CuTe2I (P21/c): theory against experiment

Volume
- calculated, r2SCAN+D4: 31.91 Å³/atom
- calculated, PBE+D3(BJ): 29.48 Å³/atom
- calculated, r2SCAN+D3(BJ): 31.37 Å³/atom
- calculated, HSE06+D3: 28.89 Å³/atom
- calculated, r2SCAN+rVV10: 31.35 Å³/atom
- calculated, DFT (PBEsol): 30.27 Å³/atom
- calculated, DFT (PBE): 35.3 Å³/atom
- calculated, PET-OMAD-S (machine-learned potential): 30.41 Å³/atom
- calculated, r2SCAN+D3: 31.43 Å³/atom
- measured: 30.99 Å³/atom (diffraction)

Band gap
- calculated, hybrid DFT (HSE06): 1.46 eV
- calculated, r2SCAN+D3: 0.89 eV
- calculated, r2SCAN+rVV10: 0.88 eV
- calculated, an optimally tuned hybrid with spin-orbit coupling: 1.45 eV
- calculated, r2SCAN+D4: 0.88 eV
- calculated, HSE06+D3: 1.58 eV
- calculated, DD-r2SCANH with spin-orbit coupling: 1.34 eV
- calculated, DFT (LDA): 0.69 eV
- calculated, HSEsol: 1.42 eV
- calculated, DFT (PBE): 0.91 eV
- calculated, DFT (r2SCAN): 0.90 eV
- calculated, PBE+D3(BJ): 0.72 eV
- calculated, RPBE: 0.81 eV
- calculated, DFT (PBEsol): 0.78 eV
- measured: 1.2 eV (optical gap, single crystal, 298 K, spectral reflectance)